Compound  Functional  Shear modulus (Hill average) [GPa]  Young's modulus (Hill average) [GPa]  Elastic constant C11 [GPa]  Elastic constant C12 [GPa]  Elastic constant C44 [GPa]  Poisson's ratio (Hill average)  lab value
antifluorite Mg2Ge  GGA-PBEsol  42.77  101.0  111.8  23.11  41.77  0.180  shear modulus = 46.9 GPa (single crystal, isotropic average of measured single-crystal elastic constants), C11 = 118 GPa (single crystal, 298 K, adiabatic), C12 = 23 GPa, C44 = 47 GPa (single crystal, 298 K, adiabatic)